GaAl3P2Sb2 [R3m] by PBEsol (remark: without LO-TO splitting) -> highest phonon wavenumber at q = 0 (without LO–TO splitting) 425 cm^-1
BaSrCa2Pt [P4/mmm, no. 123] by PET-OMat-S (machine-learned potential) (remark: without LO-TO splitting) -> highest phonon wavenumber at q = 0 (without LO–TO splitting) 184 cm^-1
SrMn2P2 [P-3m1, no. 164], lattice fixed to that of CaMn2P2 by PET-OMat-S (machine-learned potential) (remark: without LO-TO splitting) -> highest phonon wavenumber at q = 0 (without LO–TO splitting) 412 cm^-1
In4GaN2Sb3 [R3m, no. 160] by PBEsol (remark: without LO-TO splitting) -> highest phonon wavenumber at q = 0 (without LO–TO splitting) 510 cm^-1
wurtzite zinc monosulfide, biaxially strained by +1% in the (10-10) plane by PBEsol (remark: without LO-TO splitting) -> highest phonon wavenumber at q = 0 (without LO–TO splitting) 329 cm^-1; vs expt.: unstrained ZnS (F-43m): highest zone-centre phonon = 277.5 cm⁻¹ (16 K, Raman scattering)
rock-salt zirconium(III) nitride, sheared by +6.75% between the [001] and [110] axes by r2SCAN (remark: without LO-TO splitting) -> highest phonon wavenumber at q = 0 (without LO–TO splitting) 492 cm^-1
BeCu2SiTe4 [I-4] by r2SCAN (remark: without LO-TO splitting) -> highest phonon wavenumber at q = 0 (without LO–TO splitting) 438 cm^-1
CdI2-type hafnium(IV) selenide by r²SCAN+D3(BJ) (remark: without LO-TO splitting) -> highest phonon wavenumber at q = 0 (without LO–TO splitting) 222 cm^-1
Ga7N2P2As3 [R3m, no. 160] by PET-OMat-S (machine-learned potential) (remark: without LO-TO splitting) -> highest phonon wavenumber at q = 0 (without LO–TO splitting) 557 cm^-1
V4NiZn [P4/mmm, no. 123] by BEEF-vdW (remark: without LO-TO splitting) -> highest phonon wavenumber at q = 0 (without LO–TO splitting) 307 cm^-1
VRuPtAu [Pmmm, no. 47], +3% biaxial strain parallel to (100), zero out-of-plane strain by MACE-MPA-0 (machine-learned potential) (remark: without LO-TO splitting) -> highest phonon wavenumber at q = 0 (without LO–TO splitting) 174 cm^-1
Hf2SSe2Te [P3m1, no. 156], uniaxial [11-20] strain of +1.5% by rev-vdW-DF2 (remark: without LO-TO splitting) -> highest phonon wavenumber at q = 0 (without LO–TO splitting) 289 cm^-1